SevenNet-0 (machine-learned potential) run on orthorhombic YGa₃N₄ in Pmm2, no. 25 finished: lowest optical phonon at the zone centre (negative if imaginary) = 106.5 cm⁻¹
DFT (PBEsol) run on InAl4BSb6 in P3m1 finished: lowest optical phonon at the zone centre (negative if imaginary) = 26.70 cm⁻¹
r2SCAN meta-GGA run on rhombohedral Y₃GaAlN₅ in R3m, no. 160 finished: lowest optical phonon at the zone centre (negative if imaginary) = 23.08 cm⁻¹
r2SCAN+rVV10 run on trigonal Zr₃S₄Te₂ in P-3m1, no. 164, at 6 GPa finished: lowest optical phonon at the zone centre (negative if imaginary) = 33.66 cm⁻¹
EAM (force field) run on orthorhombic WPd₂ in Immm, no. 71, +3% biaxial (001) strain at constant perpendicular cell length finished: lowest optical phonon at the zone centre (negative if imaginary) = 68.26 cm⁻¹
r2SCAN meta-GGA run on hexagonal NaBC in P-6m2, no. 187 finished: lowest optical phonon at the zone centre (negative if imaginary) = 229.9 cm⁻¹
optB88-vdW run on alpha-Ti in P6₃/mmc, no. 194, applied [11-20]–[1-100] shear of +4.5% finished: lowest optical phonon at the zone centre (negative if imaginary) = 122.9 cm⁻¹
vdW-DF2 run on rhombohedral LiAuH₂ in R-3m, no. 166, -1% uniaxial strain parallel to [11-20] finished: lowest optical phonon at the zone centre (negative if imaginary) = 148.0 cm⁻¹
DFT (PBEsol) run on orthorhombic Cs₂AuAs in Cmcm, no. 63, at 4 GPa finished: lowest optical phonon at the zone centre (negative if imaginary) = 44.83 cm⁻¹
r2SCAN meta-GGA run on monoclinic In₂SbGaAlAs₅ in Cm, no. 8, +3% uniaxial strain parallel to [001] finished: lowest optical phonon at the zone centre (negative if imaginary) = 43.02 cm⁻¹
WC run on SrPbSO6 in P312 finished: lowest optical phonon at the zone centre (negative if imaginary) = 64.43 cm⁻¹
PET-MAD-S 1.6 (machine-learned potential) run on CuAl2-type Ta2Ni in I4/mcm finished: lowest optical phonon at the zone centre (negative if imaginary) = 99.69 cm⁻¹
HSE06+D3(BJ) run on C4O6 in P21/c finished: lowest optical phonon at the zone centre (negative if imaginary) = -157.2 cm⁻¹
DFT (PBEsol) run on layered LiCoO2 in R-3m finished: lowest optical phonon at the zone centre (negative if imaginary) = 246.2 cm⁻¹, mean lattice thermal conductivity at 300 K = 28.68 W/(m K), lattice thermal conductivity across the c axis at 300 K = 39.45 W/(m K), lattice thermal conductivity along the c axis at 300 K = 7.146 W/(m K), mean lattice thermal conductivity at 300 K with a single isotope of each element = 29.19 W/(m K); vs experiment: thermal conductivity = 4 W/(m K) (polycrystal, 280 K, steady-state)
r2SCAN meta-GGA run on trigonal Hg₄Zn₂S₃Se₃ in P3m1, no. 156, biaxial ε_∥ = -1.5%, (0001) plane finished: lowest optical phonon at the zone centre (negative if imaginary) = 14.18 cm⁻¹
r2SCAN meta-GGA run on rhombohedral YC₃O₆H₃ in R3m, no. 160 finished: lowest optical phonon at the zone centre (negative if imaginary) = 140.7 cm⁻¹, mean electronic relative permittivity = 2.959, long-wavelength refractive index (mean over directions) = 1.720, birefringence (extraordinary less ordinary index) = -0.012